At the DFT-LDA level, Cd2Hg2Se3S (Pm) shows a V/N of 26.3 Å3/atom. At the DFT-LDA level, GaSbSe₂Te (R3m) shows a V/N of 24.6 Å3/atom. According to GGA-PBEsol, Cu3BiTe4 (P-43m) has a V/N of 27.8 Å3/atom. According to GGA-PBEsol, PbS₂Te₃Zn₄ (Cm) has a V/N of 26.5 Å3/atom. At the r²SCAN level, Au₂CuIn (P4/mmm) shows a V/N of 17.1 Å3/atom. At the GGA-PBEsol level, Mg₂SSe (P3m1) shows a V/N of 24.3 Å3/atom. At the PET-MAD-S 1.6 (machine-learned potential) level, Hg₂MgN₄W (I4̄2m) shows a V/N of 15.0 Å3/atom. According to rVV10, C₇H₉NO₂S (P1) (+1.5% biaxial strain in the (100) plane) (remark: doubtful: the cell isn't fully relaxed) has a V/N of 9.7 Å3/atom. In the lab, unstrained C7H9NO2S (P1) shows a volume of 10.14 Å³/atom (295 K, diffraction). According to PET-MAD-S 1.6 (machine-learned potential), B1 CdS (+3.6% biaxial strain in the (111) plane) has a V/N of 21.0 Å3/atom. In the lab, unstrained CdS (F-43m) shows a volume of 24.81 Å³/atom (diffraction). According to TM, NbS₃Sr (Pm3̄m) has a V/N of 22.3 Å3/atom. At the r²SCAN level, MgO₃Si post-perovskite (-1.2% uniaxial strain along [100]) shows a V/N of 8.0 Å3/atom. When unstrained MgO3Si (Pbca) is measured, the volume is 10.39 Å³/atom (diffraction). According to HSEsol, AsBiMg₂O₆ (R3) has a V/N of 11.1 Å3/atom. According to r²SCAN, Al₇LiSr₂ (P4̄m2) has a V/N of 22.3 Å3/atom. At the HSE level, Mg₂Pb₂SSe₃ (P4mm) (+3% biaxial strain in the (110) plane) shows a V/N of 26.0 Å3/atom. At the GGA-PBEsol level, As₃Cd₂CsMg₂ (Pmmm) shows a V/N of 26.6 Å3/atom. At the OFR2 level, CuS (C2/m) shows a V/N of 15.2 Å3/atom. Experiment gives CuS (P63/mmc) a volume of 16.97 Å³/atom (diffraction). According to r²SCAN, NbRuCoPt (Pmmm) (-1.5% biaxial strain in the (001) plane) has a V/N of 13.7 Å3/atom. At the GGA-PBEsol level, In₄PSb₃ (R3m) shows a V/N of 32.2 Å3/atom. At the OFR2 level, AgAlZr (P6̄2m) shows a V/N of 18.4 Å3/atom. According to r²SCAN, TlAt (Fm-3m) has a V/N of 45.9 Å3/atom. At the PET-OMat-S (machine-learned potential) level, Ga₆InN₄Sb₃ (Cm) shows a V/N of 19.0 Å3/atom. According to GGA-PBEsol, Al₈AsN₂P₄Sb (Fmm2) has a V/N of 18.4 Å3/atom. According to CHGNet 0.3.0 (machine-learned potential), Ni₅Pr (P6/mmm) (+2.4% biaxial strain in the (0001) plane) has a V/N of 14.4 Å3/atom. In the lab, unstrained Ni5Pr (P6/mmm) shows a volume of 14.17 Å³/atom (diffraction). At the r²SCAN level, Pd₃V (P6₃/mmc) shows a V/N of 14.5 Å3/atom. In experiments on Pd3V (I4/mmm), the volume is 14.34 Å³/atom (diffraction). According to MACE-MPA-0+D3(BJ) (machine-learned potential), InPSZn (R3m) has a V/N of 22.7 Å3/atom. According to HSE, LiSc2BiO6 (R3) (-2.25% biaxial strain in the (0001) plane) has a V/N of 11.6 Å3/atom. At the GGA-PBEsol level, HfCdMg2 (P4/mmm) shows a V/N of 20.4 Å3/atom. At the r²SCAN level, Fe₂K₆O₅ (Cm) (+1.6% uniaxial strain along [001]) shows a V/N of 20.0 Å3/atom. At the r2SCAN+D4 level, CH₃SiNO (Pnma) (at 6 GPa) shows a V/N of 9.4 Å3/atom. According to PET-MAD-S 1.6 (machine-learned potential), TaAg3 (P4/nmm) has a V/N of 17.5 Å3/atom. At the GGA-PBEsol level, GaO₄V (Cmmm) shows a V/N of 9.8 Å3/atom. According to GGA-PBEsol, Co₄Fe₈GaGe₃ (P4̄3m) has a V/N of 11.2 Å3/atom.